compound & space group & case & measured & method & remark & result \\
\hline
RuNi2Cu & P-6m2 & -0.75% uniaxial strain along [1-100] & - & r²SCAN & - & lattice constant a 2.564 Å; lattice constant c 8.117 Å; density 10.08 g/cm³; mean distance to the nearest neighbour 2.509 Å; shortest distance from Ru to its first shell of neighbours 2.521 Å; longest distance from Ru to its first shell of neighbours 2.585 Å \\
ordered ZnS$_{0.5}$Se$_{0.5}$ & P$\bar{4}$m2, No. 115 & +2.4% isotropic strain within the (001) plane & - & r²SCAN & - & lattice constant a 4.004 Å; lattice constant c 10.72 Å; density 4.673 g/cm³; mean distance to the nearest neighbour 2.399 Å; shortest distance from S to its first shell of neighbours 2.368 Å; longest distance from S to its first shell of neighbours 2.369 Å \\
LaAgMo$_2$O$_8$ & I$\bar{4}$, No. 82 & - & - & HSE06 & - & lattice constant a 5.391 Å; lattice constant c 11.70 Å; density 5.537 g/cm³; mean distance to the nearest neighbour 1.891 Å; mean distance from Mo to its 4 nearest neighbours 1.762 Å \\
half-Heusler YPdSb & F-43m & - & a = 6.497 Å (MgAgAs type (half-Heusler)) & r²SCAN & - & lattice constant a 6.577 Å; density 7.402 g/cm³; mean distance to the nearest neighbour 2.848 Å; shortest distance from Pd to its first shell of neighbours 2.848 Å; longest distance from Pd to its first shell of neighbours 2.848 Å \\
Ga$_2$S$_2$Se & Cc, No. 9 & - & - & HSE06 & - & lattice constant a 11.45 Å; lattice constant b 6.683 Å; lattice constant c 7.227 Å; density 3.968 g/cm³; β of the conventional cell 121.2 °; longest distance from Ga to its first shell of neighbours 2.457 Å \\
RuCu$_8$ & I4/mmm, No. 139 & - & - & r²SCAN & - & lattice constant a 7.651 Å; lattice constant c 3.616 Å; density 9.561 g/cm³; mean distance to the nearest neighbour 2.521 Å; shortest distance from Ru to its first shell of neighbours 2.568 Å; longest distance from Ru to its first shell of neighbours 2.574 Å \\
ordered Si$_{0.5}$Sn$_{0.5}$ & Imm2, No. 44 & under 2 GPa pressure & - & r²SCAN & - & lattice constant a 4.211 Å; lattice constant b 7.273 Å; lattice constant c 7.236 Å; density 4.400 g/cm³; mean distance to the nearest neighbour 2.458 Å; shortest distance from Si to its first shell of neighbours 2.351 Å \\
Si$_4$CGe$_3$ & Amm2, No. 38 & under 3 GPa pressure & - & r²SCAN & - & lattice constant a 3.705 Å; lattice constant b 7.377 Å; lattice constant c 10.49 Å; density 3.966 g/cm³; mean distance to the nearest neighbour 2.146 Å; shortest distance from Si to its first shell of neighbours 1.958 Å \\
ScSCl & Pmmn, No. 59 & - & - & HSE06+D3 & - & lattice constant a 3.680 Å; lattice constant b 5.087 Å; lattice constant c 7.600 Å; density 2.625 g/cm³; mean distance to the nearest neighbour 2.520 Å; mean distance from S to its 4 nearest neighbours 2.567 Å \\
ScNb2Mn3 & P4/mmm & at 8 GPa & - & r²SCAN & doubtful: the cells may be in different spin or electronic states, so their differences needn't come from the stated change & lattice constant a 3.041 Å; lattice constant c 9.199 Å; density 7.722 g/cm³; mean distance to the nearest neighbour 2.597 Å; shortest distance from Nb to its first shell of neighbours 2.551 Å; longest distance from Nb to its first shell of neighbours 2.642 Å \\
YbOCl & R$\bar{3}$m, No. 166 & under 6 GPa pressure & YbOCl (R-3m) at ambient pressure: a = 3.725, c = 27.84 Å (powder, X-ray diffraction) & r²SCAN+D3(BJ) & - & lattice constant a 3.653 Å; lattice constant c 25.91 Å; density 7.470 g/cm³; mean distance to the nearest neighbour 2.357 Å; shortest distance from Cl to its first shell of neighbours 2.698 Å; longest distance from Cl to its first shell of neighbours 2.698 Å \\
1T-HfSe2 & P-3m1 & -1.6% uniaxial strain along [11-20] & unstrained HfSe2 (P-3m1): density 7.46 g/cm³; unstrained HfSe2 (hexagonal, P-3m1): a = 3.745, c = 6.16 Å & r²SCAN+D3(BJ) & - & lattice constant a 3.738 Å; lattice constant c 6.216 Å; density 7.501 g/cm³; mean distance to the nearest neighbour 2.653 Å; shortest distance from Se to its first shell of neighbours 2.653 Å; longest distance from Se to its first shell of neighbours 2.666 Å \\
CsZnI$_3$ & Cmc2$_1$, No. 36 & under 6 GPa pressure & - & r²SCAN & - & lattice constant a 8.056 Å; lattice constant b 13.04 Å; lattice constant c 6.417 Å; density 5.703 g/cm³; mean distance to the nearest neighbour 2.768 Å; shortest distance from Zn to its first shell of neighbours 2.532 Å \\
ordered Mg$_{0.25}$Hg$_{0.125}$Zn$_{0.625}$S & P3m1, No. 156 & - & - & HSE06 & - & lattice constant a 3.912 Å; lattice constant c 25.75 Å; density 4.051 g/cm³; mean distance to the nearest neighbour 2.377 Å \\
ScZr$_2$MgN & P4/mmm, No. 123 & +0.8% isotropic strain within the (001) plane & - & r²SCAN & - & lattice constant a 4.557 Å; lattice constant c 4.460 Å; density 4.763 g/cm³; mean distance to the nearest neighbour 2.441 Å; shortest distance from Mg to its first shell of neighbours 3.188 Å; longest distance from Mg to its first shell of neighbours 3.223 Å \\
ordered CdGeAs$_{0.5}$P$_{1.5}$ & C2, No. 5 & uniaxial strain ∥ [100]: +2% & - & HSE06 & - & lattice constant a 12.62 Å; lattice constant b 5.747 Å; lattice constant c 5.824 Å; density 4.781 g/cm³; mean distance to the nearest neighbour 2.413 Å; shortest distance from As to its first shell of neighbours 2.432 Å \\
OsGa$_3$ & P4$_2$/mnm, No. 136 & - & - & r²SCAN & - & lattice constant a 6.483 Å; lattice constant c 6.787 Å; density 9.298 g/cm³; mean distance to the nearest neighbour 2.454 Å; shortest distance from Os to its first shell of neighbours 2.433 Å; longest distance from Os to its first shell of neighbours 2.954 Å \\
CaCuSn & P4/nmm, No. 129 & - & - & r²SCAN & - & lattice constant a 4.482 Å; lattice constant c 6.935 Å; density 5.301 g/cm³; mean distance to the nearest neighbour 2.810 Å \\
CsNO$_3$ & Pmmn, No. 59 & - & CsNO3 (P31): density 3.7 g/cm³ (298 K) & r²SCAN & - & lattice constant a 5.590 Å; lattice constant b 6.173 Å; lattice constant c 5.087 Å; density 3.688 g/cm³; mean distance to the nearest neighbour 1.638 Å; mean distance from N to its 3 nearest neighbours 1.255 Å \\
BeCdO$_2$ & I$\bar{4}$2d, No. 122 & under 3 GPa pressure & - & r²SCAN & - & lattice constant a 4.641 Å; lattice constant c 7.540 Å; density 6.276 g/cm³; mean distance to the nearest neighbour 1.788 Å; shortest distance from O to its first shell of neighbours 1.649 Å; longest distance from O to its first shell of neighbours 1.649 Å \\
L12 Pt$_3$In & Pm$\bar{3}$m, No. 221 & - & a = 3.99 Å (Cu3Au type), density 18.33 g/cm³ (yixunite, given as specific gravity) & r²SCAN & - & lattice constant a 4.014 Å; density 17.97 g/cm³; mean distance to the nearest neighbour 2.838 Å \\
Ga$_2$AlP$_3$ & I$\bar{4}$m2, No. 119 & - & - & r²SCAN & - & lattice constant a 3.861 Å; lattice constant c 16.36 Å; density 3.533 g/cm³; mean distance to the nearest neighbour 2.362 Å; shortest distance from P to its first shell of neighbours 2.361 Å; longest distance from P to its first shell of neighbours 2.365 Å \\
Ga2Al2P3Sb & R3m & - & - & HSE06 & - & lattice constant a 3.985 Å; lattice constant c 39.21 Å; density 3.770 g/cm³; mean distance to the nearest neighbour 2.398 Å; shortest distance from Al to its first shell of neighbours 2.367 Å; longest distance from Al to its first shell of neighbours 2.551 Å \\
ScAlN2 & I41/amd & -3% biaxial strain in the (110) plane & - & HSE06 & - & lattice constant a 4.335 Å; lattice constant c 8.099 Å; density 4.367 g/cm³; mean distance to the nearest neighbour 1.973 Å; shortest distance from Sc to its first shell of neighbours 2.128 Å; longest distance from Sc to its first shell of neighbours 2.170 Å \\